Formula	Space group	System	experiment	Method	Remark	Result
KInSn	F-43m	-	-	PBE	-	longitudinal sound velocity v_l (polycrystalline) 2.937 km/s; transverse elastic wave velocity in the polycrystal 1.649 km/s; Debye temperature from elastic constants 167.8 K
ordered Ga1.5Al0.5O3	Cm	+1.5% axial strain in the [001] direction	Ga1.5Al0.5O3 (alloy, monoclinic beta, C2/m): band gap 5.15 eV (film, XPS energy loss onset)	PBEsol	-	calculated smallest valence-to-conduction band gap at the same k-point 2.297 eV
ScGaAl2O6	R3	+1.5% biaxial strain in the (0001) plane	-	CHGNet 0.3.0 (machine-learned potential)	-	volume per atom 10.0 Å^3/atom
HoAgSe2	I4_1/amd	-	-	PBEsol	-	volume per atom 23.0 Å^3/atom
Pt5TlPb	P4/mmm	-	-	PBE	-	mass density 17.39 g/cm3; average nearest-neighbor distance 2.838 Å; unit-cell parameter a 4.034 Å; c 8.140 Å; average distance from the Tl site to its 12 nearest neighbors 2.884 Å
D022 niobium trialuminide	I4/mmm	-	-	PET-OMAD-S (machine-learned potential)	without LO-TO splitting	highest optical phonon frequency at Γ 337 cm-1
sodium orthothioborate (Na3BS3)	C2/c	under +1.5% shear between [001] and [010]	-	HSE06@PBE	-	calculated VBM–CBM gap 3.67 eV
Lu2CoIn3	P63/mmc	-1.2% uniaxial strain along [0001]	-	PBEsol	-	calculated VBM–CBM gap 0.00 eV
PtSe2	-	sheet	-	RPBE	-	electron affinity χ 4.22 eV
cubic sodium tantalate	Pm-3m	under +4.5% shear between [110] and [001]	-	vdW-DF-C09	-	ΔE vs. the undeformed cell 6.399 meV atom⁻¹; σ_shear 3.701 GPa
Sr2SnZrO6	P4/mmm	-	-	r2SCAN	-	E_form -3.01 eV per atom
Ti2MoN3	I4/mmm	at 12 gigapascals	-	PBEsol	-	unit-cell parameter a 2.961 Å; c 12.56 Å; mass density 7.049 g/cm3; average nearest-neighbor distance 2.073 Å; shortest N nearest-neighbour distance 2.067 Å; longest N bond length in the first coordination shell 2.135 Å
PdPt3Ni4Si8	Pm	-	-	r2SCAN	-	electronic density of states near the Fermi level (within about 0.4 eV) 0.265 states/eV per atom
TaNbO5	P2/m	+1% biaxial strain in (100), no Poisson relaxation	-	r2SCAN	-	m_h* (harmonic average over directions) 1.760 m_0; ΔE vs. the undeformed cell 2.957 meV atom⁻¹; avg. in-plane stress (+ = tension) 4.274 GPa
Hf2ZrSiO8	Cm	at 5 gigapascals	-	PET-OMat-S (machine-learned potential)	-	volume per atom 12.1 Å^3/atom
double perovskite Ba2NiMoO6	Fm-3m	-	volume 13.03 Å³/atom (diffraction)	SevenNet-0 (machine-learned potential)	-	volume per atom 13.7 Å^3/atom
antiperovskite La3AlC	-	+3% biaxial strain in (001), no Poisson relaxation	-	PBE	-	electronic density of states near the Fermi level (within about 0.2 eV) 0.770 states/eV per atom; ΔE vs. the undeformed cell 19.98 meV atom⁻¹; avg. in-plane stress (+ = tension) 3.631 GPa
La2ScCr	Pmm2	-	-	MACE-MPA-0 (machine-learned potential)	-	lowest optical-branch frequency at the BZ center (negative for an imaginary mode) -29.74 cm-1
Pb3Zr2O7	I4/mmm	-	-	MACE-MPA-0 (machine-learned potential)	-	volume per atom 15.7 Å^3/atom
ZrTi2GeO8	P2	+3% axial strain in the [010] direction	-	PET-OMat-S (machine-learned potential)	-	volume per atom 12.3 Å^3/atom
Fe3Pt2	P4/mmm	spins ferromagnetic	-	r2SCAN	-	electronic density of states near the Fermi level (within about 0.4 eV) 0.566 states/eV per atom; spin polarisation in the vicinity of the Fermi level -53.59 %; largest atomic spin magnetic moment 3.229 Bohr magnetons
HfTiO4	Pc	-	HfTiO4 (orthorhombic alpha-PbO2 type, disordered, Pbcn): formation enthalpy -2034 kJ/mol, or -3.513 eV/atom (powder, 298 K, oxide-melt solution calorimetry with tabulated oxide enthalpies)	PBE	-	E_form -3.29 eV per atom
HfB2	P6/mmm	on the lattice of NbB2	-	PBE	-	electronic density of states near the Fermi level (within about 0.2 eV) 0.098 states/eV per atom
Ti2NbVSi4	Pmmm	-	-	PBE	-	unit-cell parameter a 3.513 Å; b 4.398 Å; c 7.532 Å; mass density 5.021 g/cm3; average nearest-neighbor distance 2.555 Å; shortest Si nearest-neighbour distance 2.519 Å